Calculations on CdZnPBr (space group Cm) with GGA-PBE yield an average volume per atom of 25.2 Å³/atom. Calculations on chalcopyrite AgInTe2 with GGA-PBEsol yield an average volume per atom of 33.0 Å³/atom. When AgInTe2 (I-42d) is measured, the volume is 33.02 Å³/atom (diffraction). With MEAM (force field), we obtain for Fe (space group I4/mmm, No. 139) (-1.2% (110) biaxial strain) an average volume per atom of 11.5 Å³/atom. In the lab, unstrained Fe (Im-3m) shows a volume of 11.70 Å³/atom (8 K, diffraction). Calculations on β-NaFeO2-type ZnGeN2 (+3% [010] uniaxial strain) with CHGNet 0.3.0 (machine-learned potential) yield an average volume per atom of 11.8 Å³/atom. When unstrained ZnGeN2 (Pna21) is measured, the volume is 11.40 Å³/atom (diffraction).